First-principles data

Calculations on TaW2ZrSe8 in Pmm2 with GFN1-xTB (tight binding) yield a volume of 19.7 Å³ per atom.
With GGA-PBEsol, we obtain for a neutral Si vacancy (site 2 of 2) in Si3GeO8 in C2 (48-atom cell, from the pure elements) a formation energy of 16.32 eV.
Calculations on a neutral S vacancy in a sheet of Sb2STe2 (35-atom cell) with HSEsol yield a calculated widest gap near the Fermi level of 0.526 eV and a calculated gap between filled and empty levels of 0.391 eV.
Measurements on Ge (Fd-3m) find a bulk modulus of 75 GPa (4-coordinated). Calculations on diamond-cubic germanium with LDA yield a bulk modulus of 73 GPa.
Measurements on undoped Si3N4 (amorphous) find a band gap of 5.0 eV (298 K). With HSE06@PBE, we obtain for C at the N position (site 1 of 2) in beta-silicon nitride (1 out of 16) a calculated widest gap near the Fermi level of 3.115 eV, a calculated gap between filled and empty levels of 1.912 eV, a net spin moment of the cell of 1 μB and a largest spin moment on one atom of 0.226 μB.
With vdW-DF-C09, we obtain for N at the C position in Y2CH2 in P-3m1 (1 out of 6) a density of states within about 0.4 eV of the Fermi level of 0.189 states/eV per atom.
With rev-vdW-DF2, we obtain for Ti2CTeSe in Cmcm a mean distance from Se to its 4 nearest neighbours of 2.645 Å.
Calculations on neutral antisite Zr on the Hf sublattice in HfZrCN in R3m (+2% biaxial strain in the (0001) plane, 28-atom supercell) with GGA-PBE yield a mean outward shift of the defect site's first shell of neighbours of 0.023 Å and a largest shift of a host atom of 0.031 Å.
Calculations on D03-ordered CrFe3 with GGA-PBE (remark: doubtful) yield a magnetic moment of 1.36 μB per atom.
Calculations on a sheet of ScGaS3 in P3m1 (1 layer) with HSE yield a calculated band gap of 2.01 eV.
Calculations on a (001)-oriented La2SO6 surface in C2/c (thickness t = 4.0 Å) with GGA-PBEsol yield a surface energy of 0.75 J/m².
With GGA-PBE, we obtain for GeSiCSn in R3m a volume of 19.0 Å³ per atom.
With LDA, we obtain for a neutral N interstitial in Sn3Ge3N8 in R-3m (28-atom supercell, referenced to the pure elements) (remark: doubtful: it includes the strain energy of another functional's geometry) a formation energy of 2.75 eV.
With AM05, we obtain for a (010)-oriented WMoSi4 surface in Cmmm (thickness t = 15.7 Å) a work function of 4.35 eV.
With GGA-PBEsol, we obtain for ScTiN2 in R-3m a density of states within about 0.4 eV of the Fermi level of 0.297 states/eV per atom.
With AM05, we obtain for Sc3GaO6 in R3 an energy of mixing from Sc2O3 and Ga2O3 in the R-3c structure of 24.15 meV/atom.
Calculations on a nanosheet of InGaSe2 in P63mc (1L) with LDA yield a formation energy of -0.47 eV per atom.
With GGA-PBE, we obtain for a neutral Al vacancy (next to 2 As and 2 P) in Al5PSbAs3 in P1 (30-atom cell) a calculated widest gap near the Fermi level of 0.956 eV and a calculated gap between filled and empty levels of 0.000 eV.
With revTPSS, we obtain for a nanosheet of Al2PN an electron affinity of 3.49 eV.
With GGA-PBE, we obtain for CuZn in R-3m a density of states within about 0.2 eV of the Fermi level of 0.269 states/eV per atom and a mean Fermi velocity of 11.49 10⁵ m/s.
Experiment gives Cu (Fm-3m) a shear modulus of 45.5 GPa (polycrystal, 291 K, worked, oscillation method), a Young's modulus of 125 GPa (fcc, 298 K), a C11 of 176.2 GPa (fcc), a C12 of 121 GPa (fcc, single crystal), a C44 of 75.3 GPa (fcc, single crystal, 298 K) and a Poisson's ratio of 0.3437 (fcc, 300 K, electromagnetic acoustic resonance). Calculations on Cu in Fm-3m with EAM (force field) yield a shear modulus (Hill average) of 48.58 GPa, a Young's modulus (Hill average) of 130.5 GPa, an elastic constant C11 of 170.4 GPa, an elastic constant C12 of 123.1 GPa, an elastic constant C44 of 78.28 GPa and a Poisson's ratio (Hill average) of 0.343.
With PBE+D3(BJ), we obtain for SnZnSe2 in R3m an electron effective mass of 0.34 electron masses.
In the lab, bulk GaN (zincblende, F-43m) shows a band gap of 3.3 eV (0 K, direct). Calculations on the (110) surface of zinc-blende GaN in F-43m (9.6 Å film) with PBE0@PBE yield a calculated smallest direct gap of 3.310 eV.
With GGA-PBE, we obtain for a (100)-oriented TiGeO4 surface in Pmn21 (thickness t = 5.8 Å) a calculated smallest direct gap of 2.980 eV.